Calculated properties

r2SCAN meta-GGA gives BaGe [Cmcm, No. 63] a heat of formation of -0.72 eV per atom.

r²SCAN+D4 gives Pt2AlIBr6 [P-1, No. 2] a heat of formation of -0.61 eV per atom.

HSE06 hybrid DFT gives LiAu2Cl3 [C2221, No. 20] a heat of formation of -0.82 eV per atom.

r2SCAN meta-GGA predicts that KI [Pm-3m] has a heat of formation of -1.65 eV per atom. Measurements on KI (Fm-3m) find a formation enthalpy of -1.6979 eV/atom (298 K).

DFT (PBE) gives Sr3Au3Sb4 [I-43d, No. 220] a heat of formation of -0.68 eV per atom.

r2SCAN meta-GGA gives Lu2CI [P63/mmc, No. 194] a heat of formation of -0.88 eV per atom.

DFT (PBE) predicts that ScAu4 [I4/m, No. 87] has a heat of formation of -0.56 eV per atom. In experiments on ScAu4 (I4/m), the formation enthalpy is -286.5 kJ/mol, or -0.5939 eV/atom (high-temperature direct synthesis calorimetry).

r2SCAN meta-GGA gives NaLuMo2O8 [I-4, No. 82] a heat of formation of -2.60 eV per atom.

DFT (PBE) predicts that TiNb3 [P4/mmm] (no spin) has a heat of formation of 0.04 eV per atom.

DFT (PBE) gives bcc Sb a heat of formation of 0.23 eV per atom. Experiment gives Sb (amorphous, IV explosive) a formation enthalpy of 2.54 kcal/mol (298 K).

r2SCAN meta-GGA gives TlCuMnO2 [Ima2] a heat of formation of -1.07 eV per atom.

r2SCAN meta-GGA predicts that LiEuTi2O6 [R3, No. 146] has a heat of formation of -3.15 eV per atom.